A neutral As-on-In antisite (next to 4 Sb) in In2Al3As2Sb3 in Cm (30-atom cell) was studied in HSE06@PBE, where its calculated widest band gap in the vicinity of the Fermi level equals 1.081 eV and its calculated HOMO-LUMO energy gap ΔEHL equals 1.081 eV.
Within PBE, a neutral Ni vacancy in C16 Zr2Ni in I4/mcm (24-atom cell, Ni-rich) is found to have a formation energy E_f of 2.0 eV.
Within rev-vdW-DF2, a neutral Sn-on-Ge antisite defect (site 3 of 3) in ordered Sn0.25Ge0.75S in Pm, no. 6 (32-atom simulation cell) is found to have a calculated widest band gap in the vicinity of the Fermi level of 0.850 eV and a calculated HOMO-LUMO energy gap ΔEHL of 0.850 eV. When Sn0.25Ge0.75S (Pnma) is measured, the band gap is 1.4 eV (nanostructure, diffuse reflectance).
The (11-20) surface of ordered Ga0.25Al0.75P0.75As0.25 in R3m, no. 160 (t_film = 3.9 Å) was studied in HSE06, where its ionization potential equals 6.3 eV.
Within MACE-MPA-0 (machine-learned potential), the (101) surface of Co2B in I4/mcm, no. 140 (t_film = 4.8 Å) is found to have a γ_surf of 2.7 J/m^2.
The (010) surface of ordered ZnS0.5Se0.5 in Pmc2_1, no. 26 (t_film = 20.2 Å) was studied in PBE0@PBE (remark: doubtful: differences from other cells or methods may come from unequal k-meshes, smearings or other settings), where its calculated bandgap energy equals 3.5 eV.
Mg2CrMoO8 in Amm2, no. 38 was studied in PBE (remark: doubtful: it includes the strain energy of another functional's geometry), where its enthalpy of mixing ΔH_mix from the Cmcm end members MgCrO4 and MgMoO4 equals 5.625 meV atom⁻¹.
Within LDA, the (100) surface of matlockite PbFCl in P4/nmm, no. 129 (t_film = 10.0 Å) is found to have an average nearest-neighbor distance ⟨dNN⟩ of 2.563 Å, a height difference between the highest and lowest nuclei in the film of 7.989 Å and a minimum distance between any two atoms of 2.280 Å.
Within PBE, IrPt2Pd2Ni3Si4 in Pm, no. 6 is found to have an average distance from Pt to the nearest atom of 2.486 Å and an average distance from Ir to the nearest atom of 2.343 Å.
Within PBE, the (0001) surface of corundum-type V2O3 in R-3c, no. 167 (t_film = 4.8 Å) is found to have a DOS near EF (about ±0.2 eV) of 0.653 states/eV per atom, a spin polarisation in the vicinity of the Fermi level of 97.11 % and a largest atomic spin magnetic moment of 1.901 Bohr magnetons.
ordered In0.5Ga0.5As0.25Sb0.75 in R3m, no. 160 was studied in LDA, where its DOS near EF (about ±0.4 eV) equals 0.086 states/eV per atom.
Within PBEsol, a neutral Si vacancy (site 2 of 2) in TiSi3C4 in Pmm2 (32-atom cell, from the pure elements) (remark: doubtful) is found to have a formation energy E_f of 7.5 eV.
Ti5NiBSi2 in Amm2, no. 38 was studied in PBEsol, where its DOS near EF (about ±0.4 eV) equals 0.921 states/eV per atom.
A neutral S monovacancy (site 2 of 2) in WSSe in P-6m2, no. 187 (relative to the pure elements, supercell of 48 atoms) was studied in PET-OMat-S+D3(BJ) (machine-learned potential), where its formation energy E_f equals 3.8 eV.
An ultrathin sheet of Li3AlGa2S6 in C2, no. 5 (3-layer slab) was studied in PBE+D3, where its E_vac − E_CBM equals 4.6 eV.
ordered CdS0.5Te0.25Se0.25 in Pm, no. 6 was studied in PET-OMAD-S (machine-learned potential), where its GH equals 15.90 GPa, its Hill-averaged Young's modulus equals 43.29 GPa, its highest Γ-point phonon frequency of the simulation cell equals 271.2 cm⁻¹, its enthalpy of mixing ΔH_mix from the Pmn21 end members Cd2SSe and Cd2STe equals 3.780 meV atom⁻¹, its Poisson's ratio (Voigt–Reuss–Hill average) equals 0.361 and its longitudinal wave velocity of the polycrystalline aggregate equals 3.681 km/s.